PET-OMat-S (machine-learned potential) run on Ni₃Sn₄ [C2/m, No. 12] finished: volume = 18.2 Å3/atom; vs observed: volume = 17.86 Å³/atom (diffraction)
DFT-PBEsol run on orthorhombic TiNiSi [Pnma] finished: volume = 12.8 Å3/atom; vs observed: volume = 13.19 Å³/atom (diffraction)
PET-OMat-S (machine-learned potential) run on ordered TaMo₄Ge₁.₅Si₁.₅ [C2, No. 5] finished: volume = 15.2 Å3/atom
GFN1-xTB (tight binding) run on hexagonal diamond silicon finished: volume = 22.0 Å3/atom; vs observed: Si (Fd-3m): volume = 20.02 Å³/atom (300 K, diffraction)